Benchmark for C10H10Ru (Pnma)

Volume
- calculated, r2SCAN+D3(BJ): 9.12 Å³/atom
- calculated, HSE06+D3: 9.541 Å³/atom
- calculated, rVV10: 9.155 Å³/atom
- experiment: 9.71 Å³/atom (292 K, diffraction)